MACE-MPA-0+D3(BJ) (machine-learned potential) gives N8SiZr5 (R-3m) a volume of 13 Å³/atom. LDA predicts that Fe3CoMnNi (P4mm) has a spin polarisation near the Fermi level of 2.79 % and a largest spin moment on one atom of 1.498 μB. vdW-DF-C09 predicts that SSbSe (C2/m) has a formation energy of -0.3 eV/atom. rev-vdW-DF2 gives Cl2Fe (R-3m) (-0.75% biaxial strain in the (0001) plane) a volume of 20 Å³/atom. In the lab, unstrained Cl2Fe (R-3m) shows a volume of 21.91 Å³/atom (diffraction).